## trigonal InGaSeTe in P3m1, sheet, 2-layer stack
r2SCAN results
ionization energy: 5.25 eV

## monoclinic GeSn2S3Se3 in Cm, sheet, 2-layer stack
r²SCAN+rVV10 results
remark: doubtful
ionization energy: 6.03 eV

## trigonal LiSbTe2 in P-3m1, (10-10)-oriented surface, thickness t = 11.1 Å
optB88-vdW results
ionization energy: 5.24 eV

## Ta2O5 in Cmmm, (010) surface, 13.0 Å film
r2SCAN results
ionization energy: 5.87 eV

## Sn3SiS8, sheet
r²SCAN+D3(BJ) results
ionization energy: 6.87 eV

## rock salt thallium bromide, (110)-oriented surface, thickness t = 9.3 Å
HSE06@PBE results
ionization energy: 5.94 eV

## tetragonal Ga3As2Sb in I-4m2, (100)-oriented surface, thickness t = 4.1 Å
PBE+D3(BJ) results
ionization energy: 4.82 eV

## hexagonal AlInO3 in P6_3/mmc, (10-10)-oriented surface, thickness t = 8.5 Å
r2SCAN results
ionization energy: 5.90 eV

## tetragonal lithium aluminate in P4_12_12, (001)-oriented surface, thickness t = 9.4 Å
HSE06@PBE results
ionization energy: 7.65 eV

## monoclinic hafnium titanate in C2/m, (100)-oriented surface, thickness t = 15.2 Å
PBEsol results
ionization energy: 6.00 eV

## Janus PtSSe in P3m1, sheet, 2-layer stack
vdW-DF-C09 results
remark: doubtful
ionization energy: 4.75 eV

## monoclinic Sb2SeTe2 in Cm, sheet, 2-layer stack
r²SCAN+rVV10 results
remark: doubtful
ionization energy: 5.19 eV

## altaite (lead telluride), (001)-oriented surface, thickness t = 12.9 Å
r2SCAN results
ionization energy: 4.64 eV
measured: PbTe (Fm-3m): ionisation energy = 5 eV (photoemission threshold)

## monoclinic HfZr2SnS8 in Cm, sheet, 2-layer stack
PBE+D3(BJ) results
ionization energy: 6.45 eV

## monoclinic Sb4Se3Te3 in C2/m, sheet, 2-layer stack
rev-vdW-DF2 results
ionization energy: 5.16 eV

## Sb2Se2Te, sheet, +1.5% in-plane biaxial strain
HSEsol results
remark: doubtful
ionization energy: 5.55 eV

## trigonal SrCa2F6 in P-3m1, (10-10)-oriented surface, thickness t = 10.2 Å
PBEsol results
ionization energy: 7.26 eV

## rhombohedral CdHgTe2 in R3m, (11-20)-oriented surface, thickness t = 4.7 Å
PBEsol results
ionization energy: 5.18 eV

## γ-copper(I) chloride, (110)-oriented surface, thickness t = 11.2 Å
LDA results
ionization energy: 5.66 eV

## β-indium monoselenide, sheet, 3-layer stack
rev-vdW-DF2 results
ionization energy: 5.77 eV

## ZnTe in F-43m, (110) surface, 4.3 Å film
HSE06 results
ionization energy: 5.85 eV
measured: ionisation energy = 5.76 eV ((110) face)

## beta-gallium(II) sulfide, sheet, layer number N = 1
r²SCAN+D3(BJ) results
ionization energy: 6.47 eV
measured: GaS (P63/mmc): ionisation energy = 6.5 eV

## zinc blende ZnS, (110)-oriented surface, thickness t = 11.4 Å
PBEsol results
ionization energy: 6.04 eV
measured: ionisation energy = 7.5 eV ((110) face, photoemission)

## rhombohedral GaAlO3 in R-3, (0001)-oriented surface, thickness t = 8.8 Å
PBEsol results
ionization energy: 6.66 eV